Computed values

formula, symmetry, case, observed, theory, remark, result
Rb2NaSmCl6, Fm-3m, -, -, PBEsol+SOC, -, net magnetization 0.50 μ_B/atom
CuNi2Zr3, P4/mmm, -, -, PBEsol, -, density of electronic states g(E) within roughly 0.2 eV on either side of the Fermi level 1.191 states/eV per atom
KHTeO3, P-1, -, -, SCAN, -, calculated electronic band gap 3.63 eV
Cu3V, Fm-3m, -, -, r2SCAN, -, density of electronic states g(E) within roughly 0.2 eV on either side of the Fermi level 0.537 states/eV per atom; avg. Fermi velocity v_F 2.994 10⁵ m/s; VRH shear modulus G 59.07 GPa; modulus of elasticity (Hill average) 159.8 GPa; ν (Hill average) 0.352
BiBaPO6, P312, -, -, PBEsol+D3(BJ), -, average volume per atom 14.5 Å³ per atom
PdBaSb, P63/mmc, -, -, MS1, doubtful: it includes the strain energy of another functional's geometry, ΔE_f -0.98 eV per atom
BiLa6Se8, Fm-3m, -, -, HSE06, -, ΔE_f -1.90 eV per atom
VHf2Ge2, P4/mbm, -, -, r2SCAN, -, ΔE_f -0.64 eV per atom
Ga2Te2ClBr, Cm, -, -, rVV10, -, average volume per atom 32.1 Å³ per atom
ZrIr6Al, P4/mmm, "+2% uniaxial strain along [001], other dimensions held", -, WC, -, density of electronic states g(E) within roughly 0.2 eV on either side of the Fermi level 0.900 states/eV per atom
V2Fe2O7, C2/c, -, -, PBEsol, -, ΔE_f -1.91 eV per atom
C20H18N4, P-1, -, "volume = 9.66 Å³/atom (110 K, diffraction)", LDA, -, average volume per atom 8.5 Å³ per atom
In2O2ClBr, Pmm2, on the lattice of Tl2O2ClBr, -, LDA, -, calculated electronic band gap 1.80 eV
HfWCSi, R3m, -, -, SevenNet-l3i5 (machine-learned potential), -, softest optical mode frequency at q = 0 (negative if unstable) 104.2 cm^-1
InPdLa, P-6m2, -, -, AM05, -, density of electronic states g(E) within roughly 0.2 eV on either side of the Fermi level 0.756 states/eV per atom; avg. Fermi velocity v_F 4.327 10⁵ m/s
Pd2Co, C2/m, ferromagnetic configuration, -, r²SCAN-L, -, net magnetization 0.87 μ_B/atom